rock-salt cerium(III) nitride, under biaxial strain of +1% in the (111) plane
functional: r²SCAN
cell length a: 5.056 Å
crystal density: 7.923 g/cm³
mean nearest-neighbor separation: 2.528 Å
shortest N–neighbor distance in the first coordination shell: 2.528 Å
maximum first-shell N–neighbour separation r_max: 2.528 Å
lattice strain Δd/d0 of the (111) planes: -0.817 %
observed: unstrained CeN (Fm-3m): density = 7.89 g/cm³; unstrained CeN (NaCl type, Fm-3m): a = 5.02 Å

VNi5 [Cmmm], +1.5% uniaxial strain along [001]
functional: r²SCAN
cell length a: 3.485 Å
b lattice parameter: 10.35 Å
c-axis length: 3.586 Å
crystal density: 8.845 g/cm³
mean nearest-neighbor separation: 2.437 Å
shortest Ni–neighbor distance in the first coordination shell: 2.426 Å

NaLi2LaBi2 [P-3m1]
functional: HSE
calculated minimum direct energy gap: 1.270 eV
hole effective mass mh* harmonically averaged over directions: 0.199 m_0

TaGeSe2 [P6_3/mmc]
functional: GGA-PBEsol
lowest Γ-point phonon frequency excluding acoustic modes (imaginary reported as negative): 15.89 1/cm

V3Mn4Si [Pmmm]
functional: r²SCAN
remark: doubtful
calculated Eg: 0.00 eV

KLaAs [Imm2]
functional: r²SCAN
electronic DOS in a window of about ±0.2 eV centered on the Fermi energy: 0.493 states/eV per atom

Bi2Ge2Se7 [C2/m]
functional: HSE
calculated Eg: 0.40 eV

Ba4Co4SiGe3 [I4mm], under biaxial strain of -1% in the (001) plane
functional: N12
mean atomic volume: 25.3 Å^3/atom

PdNb2Te6 [C2/m]
functional: rVV10
mean atomic volume: 28.2 Å^3/atom

La2Au2Cu [C2/m]
functional: r²SCAN
cell length a: 11.17 Å
b lattice parameter: 4.284 Å
c-axis length: 11.62 Å
crystal density: 9.876 g/cm³
mean nearest-neighbor separation: 2.812 Å
lattice angle β of the conventional cell: 117.1 degrees

In3AlB8 [P6/mmm]
functional: PET-MAD-S 1.6 (machine-learned potential)
Voigt–Reuss–Hill shear modulus: 92.45 GPa
aggregate Young's modulus Y (VRH): 230.6 GPa
elastic constant C11: 448.9 GPa
elastic constant C12: 95.33 GPa
elastic constant C13: 51.80 GPa
elastic constant C33: 194.8 GPa

Li2HgGeS2Se2 [Fmm2], under biaxial strain of -1% in the (001) plane
functional: LDA
remark: doubtful
hole effective mass mh* harmonically averaged over directions: 0.998 m_0

Cd6Se5Te [P-3m1]
functional: PET-OMAD-S (machine-learned potential)
bulk modulus: 63 GPa

MgPb3S3Se [R3m], +4.5% (0001) biaxial strain, out-of-plane dimension fixed
functional: r²SCAN
mean nearest-neighbor separation: 2.973 Å
shortest S–neighbor distance in the first coordination shell: 2.821 Å
maximum first-shell S–neighbour separation r_max: 3.086 Å

Sc2IrAgAl4 [Amm2]
functional: r²SCAN
calculated Eg: 0.00 eV

aluminium monoxycarbide [R-3m]
functional: PBEsol0
calculated Eg: 2.42 eV

C5H5N3O [P-1]
functional: LDA
remark: doubtful: it includes the strain energy of another functional's geometry
formation energy per atom: -0.29 eV/atom

TaMoRuRh5 [Pmm2]
functional: GGA-PBEsol
mean atomic volume: 14.1 Å^3/atom

FeSeO [P2_1/c], under biaxial strain of +2.4% in the (100) plane
functional: HSE
maximum first-shell Se–neighbour separation r_max: 2.366 Å
lattice strain Δd/d0 of the (100) planes: -0.886 %

Hf5Zn2Al [I4/mmm]
functional: PET-MAD-S 1.6 (machine-learned potential)
Voigt–Reuss–Hill shear modulus: 47.36 GPa
aggregate Young's modulus Y (VRH): 123.8 GPa
elastic constant C11: 139.5 GPa
elastic constant C12: 85.27 GPa
elastic constant C13: 93.13 GPa
elastic constant C33: 141.6 GPa

Ta8Pb [I4/mmm]
functional: r²SCAN
electronic DOS in a window of about ±0.2 eV centered on the Fermi energy: 0.949 states/eV per atom

MgScNO [Pbcm], at 1.5 GPa
functional: LAK
remark: doubtful
hole effective mass mh* harmonically averaged over directions: 0.529 m_0

silver aluminum diselenide [Ama2]
functional: r²SCAN
mean atomic volume: 24.8 Å^3/atom
observed: AgAlSe2 (I-42d): volume = 23.83 Å³/atom (diffraction)

NbMn2S6 [C2/m]
functional: PBEsol+SOC
net magnetic moment μ: 0.58 Bohr magnetons per atom